Crystal & Symmetry & Case & Method & Remark & Computed bandgap energy [eV] & measured \\
\hline
rock-salt SrTe & Fm-3m & - & HSE & - & 2.47 & smallest direct gap = 3.6 eV (optical spectroscopy) \\
spinel CdCr$_{2}$Se$_{4}$ & Fd$\bar{3}$m & structure from r2SCAN relaxation & PBEsol-1/2 & - & 1.00 & band gap = 1.16 eV (20 K) \\
CuNb$_{3}$O$_{8}$ & P2$_{1}$/c & structure from r2SCAN relaxation & DD-RSH-CAM with spin-orbit coupling & - & 2.51 & band gap = 1.3 eV (300 K) \\
BiMnO$_{3}$ & C2/c & - & rev-vdW-DF2 & - & 0.00 & band gap = 0.9 eV (monoclinic distorted perovskite, powder, soft X-ray emission and absorption) \\
Tl$_{3}$PS$_{4}$ & Pnma & structure relaxed with r2SCAN+rVV10 & G₀W₀@r2SCAN & - & 3.12 & band gap = 2.0 eV (from S K emission and absorption edges, error 0.2 eV, X-ray emission and absorption) \\
Ba$_{2}$BiInSe$_{5}$ & Cmc2$_{1}$ & - & r2SCAN0 & - & 2.70 & band gap = 1.4 eV \\
CeMoO4Cl & Pc & on the r2SCAN+U structure & r2SCAN0 & - & 3.91 & - \\
Nd$_{2}$Te$_{3}$ & Pnma & structure relaxed with r2SCAN+rVV10 & HISS & 4f levels left out & 0.55 & Nd2Te3 (phase not stated): band gap = 0.8 eV \\
KH$_{3}$Se$_{2}$O$_{6}$ & Pbcn & structure relaxed with r2SCAN+rVV10 & PBE0 & - & 6.84 & optical gap = 4.88 eV (single crystal, 293 K, optical absorption edge) \\
K$_{2}$ReH$_{9}$ & P$\bar{6}$2m & structure from r2SCAN relaxation & DD-RSH-CAM with spin-orbit coupling & - & 8.24 & - \\
Ba$_{2}$BiInS$_{5}$ & Cmc2$_{1}$ & structure relaxed with r2SCAN+rVV10 & CAM-B3LYP & - & 4.80 & band gap = 1.55 eV (UV-vis-NIR optical absorption) \\
orthorhombic perovskite SmScO$_{3}$ & - & - & revPBE+D3 & 4f levels left out & 4.48 & SmScO3 (Pnma): band gap = 5.55 eV (film, ellipsometry) \\
Ba3Ta2Se9 & P21/c & on the r2SCAN+rVV10 structure & r2SCANh & - & 2.02 & band gap = 1.6 eV (monoclinic Ba3TM2Se9 type, powder, 298 K, UV-vis diffuse reflectance) \\
pyrochlore La$_{2}$Hf$_{2}$O$_{7}$ & Fd$\bar{3}$m & - & r2SCAN0 & - & 7.13 & La2Hf2O7 (Fd-3m): band gap = 5.6 eV (film, photoconductivity) \\
strontianite (SrCO$_{3}$) & Pnma & - & HSEsol & - & 6.40 & - \\
cubic SrTiO3 & Pm-3m & - & B3LYP & - & 3.61 & band gap = 3.2 eV (powder, photoelectrochemical photocurrent spectrum) \\
half-Heusler YPtSb & - & - & vdW-DF3-opt2 & - & 0.13 & band gap = 0.16 eV (high-temperature resistivity) \\
Zn$_{2}$P$_{2}$S$_{6}$ & C2/m & structure relaxed with r2SCAN+rVV10 & G₀W₀@HSE06 & - & 3.74 & band gap = 3.5 eV \\
CaTaO$_{2}$N & Pmc2$_{1}$ & - & r2SCANh & - & 2.67 & CaTaO2N (alloy, Pnma): band gap = 2.44 eV \\
LiInS2 & Pna21 & on the r2SCAN structure & CAM-B3LYP & - & 6.01 & band gap = 3.59 eV (298 K) \\
3R-ZrCl2 & R3m & - & LAK & - & 1.14 & - \\
P-phase NaNbO$_{3}$ & - & structure from r2SCAN relaxation & evGW0 & - & 4.43 & band gap = 3.4 eV (approximate typical value) \\
ZnSeO$_{3}$ & Pbca & - & r2SCANh & - & 5.60 & - \\
MnPS$_{3}$ & C2/m & structure relaxed with r2SCAN+rVV10 & G₀W₀@r2SCAN+U with spin-orbit coupling & - & 3.57 & band gap = 3.0 eV \\